First-principles data

At the r2SCAN+SOC level, LiTi2C in R3m shows a volume of 15.3 Å³/atom.
At the DFT (LDA) level, WCu in P6₃/mmc, hexagonal shows a volume of 14.5 Å³/atom.
At the DFT (LDA) level, Zr₂PtIrSi₂ in Pmn2₁, orthorhombic shows a volume of 15.6 Å³/atom.
At the AM05 level, MnP-type nickel monosilicide in Pnma, orthorhombic (-2% uniaxial strain parallel to [001]) shows a volume of 11.6 Å³/atom. Experiment gives unstrained NiSi (Pnma) a volume of 12.09 Å³/atom (diffraction).
According to TM, ordered Cd₀.₅Mg₀.₅O in P4/mmm, tetragonal has a volume of 11.7 Å³/atom.
At the rVV10 level, ordered Sn₀.₁₂₅Si₀.₈₇₅ in P4̄m2, tetragonal ((001)-plane biaxial strain: +1%) shows a volume of 22.7 Å³/atom.
At the DFT-r2SCAN level, MgCd4Se3S2 in C2 shows a volume of 26.8 Å³/atom.
According to HSE06+D3(BJ), hafnium ditelluride in P6₃mc, hexagonal (at 4.5 gigapascals) has a volume of 25.9 Å³/atom.
According to GFN1-xTB (tight binding), Sn₂Si₇C in R3m, rhombohedral has a volume of 21.2 Å³/atom.
According to rVV10, Hf₃SSe₅ in P3m1, trigonal (at 2 gigapascals) has a volume of 24.0 Å³/atom.
At the DFT-PBEsol level, CaSnSe₂ in R3̄m, rhombohedral shows a volume of 26.3 Å³/atom.
According to DFT-PBEsol, Hf₃GeO₈ in C2/m, monoclinic has a volume of 11.7 Å³/atom.
According to DFT (LDA), WMoTe4 in R3m has a volume of 24.3 Å³/atom.
According to r2SCAN+SOC, WRu₃Si₄ in R3, rhombohedral has a volume of 13.3 Å³/atom.
According to PET-OMat-S (machine-learned potential), MgTiCuZn in F4̄3m, cubic (at 5 gigapascals) has a volume of 14.7 Å³/atom.
According to DFT-r2SCAN, RuCo₂GeSi₂ in P4mm, tetragonal has a volume of 11.7 Å³/atom.